Calculated properties

Experiment gives EuCd2P2 (P-3m1) a band gap of 1.23 eV (4 K, infrared transmission edge). trigonal EuCd$_2$P$_2$ in P-3m1, no. 164 was studied in DFT-r2SCAN, where its computed E$_g$ equals 0.00 eV.
CuCd(SeO3)2 in P21/c was studied in r2SCAN+D4, where its computed minimum direct energy gap equals 1.74 eV.
Measurements on Sb2S3 (Pnma) find a band gap of 1.7 eV (orthorhombic stibnite, single crystal, optical absorption). Within r2SCANh, stibnite Sb2S3 in Pnma is found to have a computed E$_g$ of 2.00 eV.
Within r2SCAN0, BaLa2In2Se7 in Pbam is found to have a computed E$_g$ of 2.57 eV.
orthorhombic Ba$_2$BiInSe$_5$ in Cmc2$_1$, no. 36 was studied in HSE06, corrected for spin-orbit coupling, where its computed minimum direct energy gap equals 1.97 eV.
Experiment gives BaNd2CuO5 (P4/mbm) a = 6.703, c = 5.819 Å (diffraction). Within revPBE, brown phase BaNd$_2$CuO$_5$ is found to have an a-axis lattice constant of 6.813 angstrom and a c lattice constant of 5.920 angstrom.
BaV6O11 in P63/mmc was studied in r2SCANh, where its computed minimum direct energy gap equals 1.02 eV.
Within RPBE, rutile SnO$_2$ is found to have a maximum phonon frequency at Γ with the non-analytical term correction of 687 cm-1.
In the lab, BiO(IO3) (Pca21) shows a volume of 14.96 Å³/atom (296 K, diffraction). Within revTPSS, orthorhombic BiO(IO$_3$) in Pca2$_1$, no. 29 is found to have a mean atomic volume of 14.9 A^3/atom.
Experiment gives TlBiTe2 (R-3m) a = 4.526, c = 23.12 Å (X-ray diffraction). TlBiTe2 in R-3m was studied in vdW-DF-cx, where its a-axis lattice constant equals 4.512 angstrom and its c lattice constant equals 23.255 angstrom.
As measured, RuS2 (Pa-3) has a formation enthalpy of -48.1 kcal/mol, or -0.695 eV/atom (298 K). pyrite-type RuS$_2$ in Pa-3, no. 205 was studied in OFR2, where its formation enthalpy equals -0.67 eV atom⁻¹.
D03 Fe$_3$Ga was studied in RPBE, where its formation enthalpy equals -0.08 eV atom⁻¹.
As measured, AlTi4N3 (P63/mmc) has a highest zone-centre phonon of 592 cm⁻¹ (300 K, Raman scattering). Within vdW-DF-cx, 413 MAX phase AlTi$_4$N$_3$ (remark: without LO-TO splitting) is found to have a highest phonon wavenumber at q = 0 (without LO–TO splitting) of 619 cm-1.
Experiment gives V5O9 (P-1) a volume of 10.09 Å³/atom (diffraction). Within r2SCAN+rVV10, Magnéli phase V$_5$O$_9$ is found to have a mean atomic volume of 9.9 A^3/atom.
Within MS2, K2CuGa3Se6 in C2/c is found to have a formation enthalpy of -0.83 eV atom⁻¹.
When PbCrO4 (P21/c) is measured, b = 7.41, c = 6.779 Å (monazite-type monoclinic, 300 K, P21/n setting, powder XRD, on the paper's own axes). Within DFT (LDA), PbCrO4 in P21/c is found to have an a-axis lattice constant of 6.659 angstrom, a lattice parameter b of 7.284 angstrom, a c lattice constant of 8.539 angstrom and a β of 127.24 °.
rhombohedral Na$_3$Li(SO$_4$)$_2$·6H$_2$O in R3c, no. 161 was studied in DFT (LDA), where its formation enthalpy equals -1.65 eV atom⁻¹.
Experimentally, Na3VB6O13 (P212121) has a = 7.736, b = 10.188, c = 12.57 Å (273 K, diffraction, on the paper's own axes). orthorhombic Na$_3$VB$_6$O$_{13}$ in P2$_1$2$_1$2$_1$, no. 19 was studied in optB88-vdW, where its a-axis lattice constant equals 7.665 angstrom, its lattice parameter b equals 10.232 angstrom and its c lattice constant equals 12.450 angstrom.
Experimentally, PbAlO(BO3) (Pnma) has a volume of 11.33 Å³/atom (diffraction). Within PBE0, orthorhombic PbAlO(BO$_3$) in Pnma, no. 62 is found to have a mean atomic volume of 11.7 A^3/atom.
In experiments on GaTe (C2/m), the electronic permittivity is 6.2. monoclinic GaTe in C2/m, no. 12 was studied in RPBE (remark: it relaxed far from the starting structure), where its ε$_∞$ equals 6.20.
Experimentally, CaO (Fm-3m) has a shear modulus of 81.4 GPa (rock salt, 298 K, Hill average of single-crystal constants, ultrasonic pulse), a Young's modulus of 181 GPa (polycrystal, 273 K), a Poisson's ratio of 0.212 (rock salt, 298 K, Hill average of single-crystal constants, ultrasonic pulse), a C11 of 221.89 GPa (rock salt, 298 K, sound velocities) and a C12 of 59 GPa (NaCl type, single crystal, 298 K, adiabatic). CaO was studied in AM05, where its G (polycrystalline average) equals 78.3 GPa, its polycrystalline Young's modulus E equals 190 GPa, its orientation-averaged Poisson's ratio equals 0.215, its single-crystal elastic constant C11 equals 217 GPa, its single-crystal elastic constant C12 equals 58.4 GPa and its single-crystal elastic constant C13 equals 58.4 GPa.
In experiments on TiCoSn (F-43m), the volume is 18.08 Å³/atom (diffraction). half-Heusler TiCoSn was studied in rVV10, where its mean atomic volume equals 17.9 A^3/atom.
Within DFT-PBEsol, ZnB12O14(OH)10 in P21/c is found to have a c lattice constant of 8.665 angstrom.
When Ni3Si (Pm-3m) is measured, a = 3.504 Å (Cu3Au type). Within DFT-PBEsol, Ni3Si in Pm-3m is found to have an a-axis lattice constant of 3.461 angstrom.
cubic SrF$_2$ was studied in PBE+D3, where its computed E$_g$ equals 6.90 eV.
Within PBE0, B1 SrTe is found to have a formation enthalpy of -1.99 eV atom⁻¹.
tetragonal Cs$_5$P$_5$Se$_{12}$ in P-4, no. 81 was studied in PBE+D3, where its formation enthalpy equals -0.61 eV atom⁻¹.
In the lab, Lu (P63/mmc) shows a = 3.5, c = 5.55 Å (hcp, 298 K). Within r2SCAN+D4, hexagonal close-packed Lu is found to have an a-axis lattice constant of 3.468 angstrom and a c lattice constant of 5.591 angstrom.
Within rev-vdW-DF2, zinc-blende BSb is found to have a mean atomic volume of 18.2 A^3/atom.
L12 LiAl$_3$ was studied in optB86b-vdW, where its mean atomic volume equals 16.2 A^3/atom.
Experimentally, HoPt2 (Fd-3m) has a volume of 18.19 Å³/atom (diffraction). C15 HoPt$_2$ was studied in vdW-DF2, where its mean atomic volume equals 20.5 A^3/atom.
In the lab, MnSn2 (I4/mcm) shows an ordered moment of 2.36 μB (CuAl2 (C16) type, for Mn, 77 K, neutron diffraction). Within DFT-HSE06, MnSn2 in I4/mcm is found to have a spin moment of manganese of 4.13 Bohr magnetons.